DFT results

Crystal; Space group; System; Method; Remark; Result; measured
hexagonal WAl3N4; P-6m2; fixed WMo3N4 cell; DFT-PBE; -; "average nearest-neighbour interatomic distance 2.069 Å; mean Al-site bond distance (CN = 6) 2.216 Å"; -
monoclinic ordered W0.125Mo0.875N; Cm; under 3 GPa; DFT-PBE; -; "length of lattice vector a 9.933 Å; b 5.714 Å; cell length c 5.658 Å; calculated density 10.01 g/cm^3; average nearest-neighbour interatomic distance 2.148 Å; shortest W–neighbor distance in the first coordination shell 2.166 Å"; -
Sn2SeTe; Amm2; +3% biaxial strain in the (001) plane, other dimensions held; rev-vdW-DF2; -; "strain energy Es 17.28 meV per atom; average in-plane normal stress (+ tensile, − compressive) 3.007 GPa"; -
antifluorite magnesium stannide; -; under 1.5 GPa; PBE0; -; calculated band gap 0.84 eV; Mg2Sn (Fm-3m) at ambient pressure: band gap = 0.36 eV
TiTaRu2; P4/mmm; -1% uniaxial strain along [001]; DFT-PBE; -; "D(E) averaged from about 0.2 eV below to about 0.2 eV above EF 0.814 states/eV per atom; mean Fermi speed 2.976 10⁵ m/s; strain energy Es 0.454 meV per atom; σ (uniaxial, tension positive) -1.375 GPa"; -
monoclinic Ti6CN5; C2/m; (100) plane strained biaxially by +1.5%; DFT (r2SCAN); -; "maximum first-shell bond length around nitrogen 2.199 Å; lattice strain perpendicular to the (100) planes -0.871 %"; -
hexagonal TaSiC2; P6_3mc; under 5 GPa; optB88-vdW; -; atomic volume 12.2 Å3/atom; -
tetragonal HgPbBi2; P4/mmm; -; DFT-PBE; -; "D(E) averaged from about 0.2 eV below to about 0.2 eV above EF 0.528 states/eV per atom; mean Fermi speed 9.775 10⁵ m/s"; -
orthorhombic ordered CdS0.5Se0.5; Amm2; -; rVV10; -; atomic volume 24.3 Å3/atom; -
GaAl3P2As2; Pm; +2% biaxial strain in the (001) plane, other dimensions held; GFN1-xTB (tight binding); -; "strain energy Es 8.221 meV per atom; average in-plane normal stress (+ tensile, − compressive) 2.810 GPa"; -
tetragonal lithium metaborate; -; -1.5% strain applied along the [001] axis; HSE06@PBE; -; calculated band gap 9.27 eV; unstrained LiBO2 (P21/c): optical gap = 7.56 eV (vacuum-UV transmission cutoff)
tetragonal Pt2CuAl; P4/mmm; uniaxial strain ∥ [001]: +3.6%, transverse dimensions constant; MACE-MPA-0 (machine-learned potential); without LO-TO splitting; maximum zone-center phonon frequency (no LO-TO splitting) 214 cm⁻¹; -
GdFePt; Imma; +2.4% biaxial strain in the (001) plane; DFT-PBE; -; "D(E) averaged from about 0.2 eV below to about 0.2 eV above EF 0.887 states/eV per atom; spin polarization P close to the Fermi level -49.52 %; largest atomic spin magnetic moment 6.656 Bohr magnetons; strain energy Es 11.21 meV per atom; average in-plane normal stress (+ tensile, − compressive) 3.944 GPa"; -
trigonal Pt7Ge2Si2; P3m1; -; DFT-PBEsol; -; "calculated density 14.77 g/cm^3; average nearest-neighbour interatomic distance 2.449 Å; length of lattice vector a 3.938 Å; cell length c 13.12 Å; mean radius of the first coordination shell around the platinum site 2.887 Å"; -
rhombohedral AgAlSSe; R3m; -; DFT-PBE; -; "length of lattice vector a 4.086 Å; cell length c 20.04 Å; calculated density 4.229 g/cm^3; average nearest-neighbour interatomic distance 2.338 Å; shortest S–neighbor distance in the first coordination shell 2.162 Å; maximum first-shell bond length around sulfur 2.162 Å"; -
Zr3GeO8; Immm; +2% uniaxial strain along [010]; DFT-PBE; -; "maximum first-shell bond length around zirconium 2.166 Å; mean lateral strain ε_lat -0.214 %"; -
Cs2LiYF6; Fm-3m; -; DFT (LDA); -; static εr 9.0; -
RbLaTiO4; I4mm; -; GW (G0W0 from PBE); -; calculated band gap 4.61 eV; -
tetragonal SrCaVO4; I4mm; -; DFT-PBEsol; -; "length of lattice vector a 3.743 Å; cell length c 12.29 Å; calculated density 4.679 g/cm^3; average nearest-neighbour interatomic distance 2.043 Å"; -
InGa3As3Sb; Amm2; -; DFT-PBEsol; -; atomic volume 25.5 Å3/atom; -
cubic HgGaAl4Se8; F-43m; -; DFT (LDA); -; D(E) averaged from about 0.4 eV below to about 0.4 eV above EF 0.141 states/eV per atom; -
tetragonal HfTa3Se8; I-42m; -; SCAN; doubtful; D(E) averaged from about 0.4 eV below to about 0.4 eV above EF 0.771 states/eV per atom; -
Li2N2S3O3; C2; -1% uniaxial strain along [100]; DFT (r2SCAN); -; "strain energy Es 0.197 meV per atom; σ (uniaxial, tension positive) -0.417 GPa"; -
hexagonal ordered W0.5Mo0.5Se2; P-6m2; -; DFT-PBE; -; calculated band gap 0.89 eV; W0.5Mo0.5Se2 (monolayer, P63/mmc): optical gap = 1.57 eV (monolayer, 300 K, photoluminescence)